First-principles data

With DFT (PBEsol), we obtain for La2ScGaO6 [P4/mmm] (remark: doubtful) a hole mass (harmonic mean over directions) of 0.773 m_e. With r²SCAN+rVV10, we obtain for 2H-tungsten diselenide ((0001)-plane biaxial strain: +3.6%) a volume of 21.9 Å³ per atom. Measurements on unstrained WSe2 (P63/mmc) find a volume of 20.26 Å³/atom (diffraction). With DFT (PBE), we obtain for rhombohedral SrHfO$_{3}$ (strontium hafnate) [R3m] (remark: without LO-TO splitting) a top optical phonon of 566 cm⁻¹. With DFT (LDA), we obtain for zinc-blende gallium bismuthide a density of 7.518 g/cm³, a mean distance to the nearest neighbour of 2.714 Å, a lattice constant a of 6.268 Å and a mean distance from the Bi site to its 4 nearest neighbours of 2.714 Å. With DFT (PBEsol), we obtain for orthorhombic Sc$_{2}$GaN$_{3}$ [Immm] (+3.6% strain along [100], no Poisson relaxation) a lowest optical phonon at the zone centre (negative if imaginary) of 86.66 cm⁻¹. With DFT (PBE), we obtain for a sheet of CeTe3 (+1% biaxial strain in its plane) (remark: doubtful) a density of states within about 0.2 eV of the Fermi level of 1.600 states/eV per atom and a spin polarisation near the Fermi level of 81.22 %. Calculations on tetragonal RuNiAl$_{2}$ [P4/mmm] (ε_[001] = +3.6%, uniaxial) with LAK (remark: doubtful: it includes the strain energy of another functional's geometry) yield an energy relative to the unstrained cell of 2.636 meV/atom. With DFT (PBE), we obtain for Ba2MnNiO6 [P4/mmm] (+0.5% uniaxial strain along [110]) a lattice constant a of 3.938 Å, a lattice constant c of 8.039 Å, a density of 6.450 g/cm³, a mean distance to the nearest neighbour of 2.112 Å, a shortest distance from O to its first shell of neighbours of 1.904 Å and a longest distance from O to its first shell of neighbours of 1.969 Å. Calculations on Co2RuO4 [Imma] (+2% uniaxial strain along [010]) with CHGNet 0.3.0 (machine-learned potential) yield an energy relative to the unstrained cell of 1.253 meV/atom and a uniaxial stress, positive in tension of 1.980 GPa. Calculations on Ca3WO6 [P21/c] (-0.8% biaxial strain in the (001) plane) with DFT (PBE) yield a longest distance from O to its first shell of neighbours of 1.953 Å and a strain normal to the (001) plane of 0.621 %. With rev-vdW-DF2, we obtain for hexagonal MoVSe$_{4}$ [P$\bar{6}$m2] a largest spin moment on one atom of 0.839 μB. Calculations on cubic Ba$_{3}$GeTe$_{4}$ [Pm$\bar{3}$m] with RPBE yield a volume of 42.7 Å³ per atom. Calculations on LaYSc2O6 [P4/mmm] (on the lattice of LaYTi2O6) with DFT (PBEsol) yield a mean distance to the nearest neighbour of 2.089 Å and a mean distance from the Sc site to its 6 nearest neighbours of 1.937 Å. With r²SCAN+rVV10, we obtain for orthorhombic GaAlNAs [Pmm2] (+2.25% biaxial strain parallel to (001), zero out-of-plane strain) a density of states within about 0.2 eV of the Fermi level of 0.115 states/eV per atom. Calculations on TiMoS4 [P-6m2] (on the lattice of ZrMoS4) with DFT (LDA) yield a computed band gap of 0.00 eV. Calculations on rock-salt lead(II) telluride with DFT (r2SCAN) yield a computed smallest direct gap of 1.093 eV. Experiment gives it a smallest direct gap of 0.32 eV (rocksalt, 300 K, direct).